Simulation summary

| formula | symmetry | case | experiment | functional | remark | maximum zone-center phonon frequency (no LO-TO splitting) [cm^-1] |
|---|---|---|---|---|---|---|
| Fe5Co2Pt2Pd | P4/mmm, no. 123 | - | - | PET-OMat-S (machine-learned potential) | without LO-TO splitting | 264 |
| Ni3Pd | Fm-3m | - | - | MEAM (force field) | without LO-TO splitting | 276 |
| In2GaPSb2 | I-4m2 | +1% uniaxial strain along [001] | - | GGA-PBEsol | without LO-TO splitting | 284 |
| CdZnSSe | P3m1, no. 156 | - | - | GGA-PBE | without LO-TO splitting | 281 |
| graphite (carbon) | P6_3/mmc, no. 194 | under biaxial strain of -2.4% in the (0001) plane | unstrained C (hexagonal graphite, P63/mmc): highest zone-centre phonon 1588 cm⁻¹ (infrared spectroscopy) | rev-vdW-DF2 | without LO-TO splitting | 1711 |
| In2Cu3Sn2 | C2/m | - | - | PET-OMat-S (machine-learned potential) | doubtful; without LO-TO splitting | 185 |
| fluorite-type CoSi2 | Fm-3m | -1.6% biaxial strain in the (110) plane | - | DFT-LDA | without LO-TO splitting | 372 |
| FePt2Ni | P4/mmm, no. 123 | - | - | GGA-PBEsol | without LO-TO splitting | 234 |
| ordered CdSe0.5Te0.5 | P3m1, no. 156 | under biaxial strain of -0.5% in the (11-20) plane | - | Stillinger-Weber (force field) | without LO-TO splitting | 243 |
| ordered Sn0.25Si0.75 | P3m1, no. 156 | uniaxial [11-20] strain of -0.8% | - | PET-OMAD-S (machine-learned potential) | without LO-TO splitting | 447 |
| GeSi11 | Pmm2, no. 25 | uniaxial [010] strain of +2% | - | GFN1-xTB (tight binding) | without LO-TO splitting | 439 |
| ordered W0.5Mo0.5Se2 | - | 2D form, uniaxial strain of +0.8% parallel to the shortest primitive vector | - | Stillinger-Weber (force field) | without LO-TO splitting | 392 |